{"compound": "RbFeTe2", "space_group": "I4/mcm", "method": "GGA-PBE", "cell volume per atom [Å³ per atom]": 33.7}
{"compound": "GeTe", "space_group": "Pm-3m", "method": "r2SCAN+D4", "cell volume per atom [Å³ per atom]": 24.7, "observed": "GeTe (Fm-3m): volume 27.27 Å³/atom (diffraction)"}
{"compound": "CsCrSe2", "space_group": "R-3m", "method": "GGA-PBE", "cell volume per atom [Å³ per atom]": 26.7}
{"compound": "Li2BeCl4", "space_group": "Pnma", "method": "r2SCAN0", "cell volume per atom [Å³ per atom]": 18.6}
{"compound": "ZnHf(BO3)2", "space_group": "R-3", "method": "HSE", "cell volume per atom [Å³ per atom]": 9.9}
{"compound": "Fe3F8", "space_group": "C2/m", "method": "r2SCAN+U", "cell volume per atom [Å³ per atom]": 12.7}
{"compound": "m-LaNbO4", "method": "GGA-PBEsol", "cell volume per atom [Å³ per atom]": 13.6, "observed": "volume 13.95 Å³/atom (diffraction)"}
{"compound": "Tl4CaTe3", "space_group": "I4/mcm", "method": "r2SCAN+rVV10", "cell volume per atom [Å³ per atom]": 31.8}
{"compound": "Sr2CoTcO6", "space_group": "P-1", "method": "r2SCAN+U", "cell volume per atom [Å³ per atom]": 12.2}
{"compound": "K2BiTaO6", "space_group": "P4/mbm", "method": "r²SCAN", "cell volume per atom [Å³ per atom]": 13.4}
{"compound": "LiSb(BO3)2", "space_group": "R-3", "method": "r²SCAN", "cell volume per atom [Å³ per atom]": 9.6}
{"compound": "Eu2PtPCl", "space_group": "R3m", "method": "r²SCAN", "cell volume per atom [Å³ per atom]": 23.7}
{"compound": "MoO2Cl2", "space_group": "Fmm2", "method": "GGA-PBE", "cell volume per atom [Å³ per atom]": 24.4}
{"compound": "CdB2O4", "space_group": "Aea2", "method": "r2SCANh", "cell volume per atom [Å³ per atom]": 10.6}
{"compound": "Ba2Cu3O6", "space_group": "Pmmm", "method": "r²SCAN", "cell volume per atom [Å³ per atom]": 16.0}
{"compound": "NaVSb", "space_group": "Pmma", "method": "r²SCAN", "cell volume per atom [Å³ per atom]": 24.2}
{"compound": "FeRu3Sn2", "space_group": "P-3m1", "method": "GGA-PBE", "cell volume per atom [Å³ per atom]": 15.7}
{"compound": "SrAg2O4", "space_group": "I41/a", "method": "r²SCAN", "cell volume per atom [Å³ per atom]": 13.8}
{"compound": "Nb6RhSb", "space_group": "Pm-3", "method": "GGA-PBE", "cell volume per atom [Å³ per atom]": 17.9}
{"compound": "Rb2AgInCl6 double perovskite", "method": "r2SCAN+rVV10", "cell volume per atom [Å³ per atom]": 27.6}
{"compound": "Cs2VO3", "space_group": "Cmcm", "method": "r2SCAN+U", "cell volume per atom [Å³ per atom]": 22.7}
{"compound": "BiPdSe", "space_group": "P213", "method": "GGA-PBE", "cell volume per atom [Å³ per atom]": 23.3}
{"compound": "RhSbO4", "space_group": "I41md", "method": "GGA-PBE", "cell volume per atom [Å³ per atom]": 11.6}
{"compound": "Gd2CS", "space_group": "R-3m", "method": "GGA-PBE", "cell volume per atom [Å³ per atom]": 19.8}
{"compound": "MoSi2-type Ti2Pd", "method": "GGA-PBE", "cell volume per atom [Å³ per atom]": 16.2, "observed": "volume 16.00 Å³/atom (diffraction)"}
{"compound": "RbCdIn2P3", "space_group": "P3m1", "method": "r²SCAN", "cell volume per atom [Å³ per atom]": 27.4}
{"compound": "TaNb2MoS8", "space_group": "Cm", "method": "r2SCAN+rVV10", "cell volume per atom [Å³ per atom]": 19.2}
{"compound": "Ra2Fe2O5", "space_group": "I4/mmm", "method": "r2SCAN+U", "cell volume per atom [Å³ per atom]": 15.3}
{"compound": "K2HfF6", "space_group": "Fm-3m", "method": "r2SCAN+rVV10", "cell volume per atom [Å³ per atom]": 16.3}
{"compound": "CuCr2Se3Cl", "space_group": "P41", "method": "r²SCAN", "cell volume per atom [Å³ per atom]": 20.1}
{"compound": "LiMnFeGe", "space_group": "F-43m", "method": "GGA-PBE", "cell volume per atom [Å³ per atom]": 11.8}
{"compound": "Li17Mn7SeO25", "space_group": "C2", "method": "r2SCAN+U", "cell volume per atom [Å³ per atom]": 8.3}